According to G0W0@r2SCAN, zincblende magnesium sulfide (with r2SCAN cell and atomic positions) has a calculated band gap of 5.55 eV.
Experiment gives KClO3 (P21/m) a = 4.657, b = 5.591, c = 7.099 Å (single crystal, single-crystal X-ray diffraction, on the paper's own axes). At the revPBE level, monoclinic potassium chlorate shows a lattice constant a of 4.923 Å, a lattice constant b of 5.910 Å, a lattice constant c of 7.817 Å and a cell angle β of 111.91 degrees.
In experiments on GeP (C2/m), the band gap is 0.9 eV. According to DD-RSH-CAM with spin-orbit coupling, monoclinic germanium phosphide in C2/m (cell and ions relaxed in r2SCAN+rVV10) has a calculated band gap of 1.12 eV.
In experiments on Li2Se (Fm-3m), a = 6.002 Å (antifluorite). At the optB88-vdW level, antifluorite Li2Se in Fm-3m shows a lattice constant a of 5.991 Å.
At the LDA level, Ba4Ru3O10 in Cmce shows a formation energy of -2.27 eV per atom.
Measurements on ZnMoO4 (P-1) find a static permittivity of 8.67 (ceramic, microwave frequency). At the r2SCANh level, ZnMoO4 in P-1 shows a static dielectric constant of 8.4.
When NaNbO3 (Pbcm) is measured, the band gap is 3.4 eV (photoconductivity). According to LC-ωPBE, P-phase NaNbO3 in Pbcm (on the r2SCAN structure) has a calculated band gap of 9.25 eV.
As measured, CrF2 (P21/c) has a = 3.513, b = 4.713, c = 5.565 Å (293 K, powder XRD, on the paper's own axes). According to PBE, chromium(II) fluoride (CrF2) in P21/c has a lattice constant a of 3.735 Å, a lattice constant b of 4.700 Å and a cell angle β of 120.21 degrees.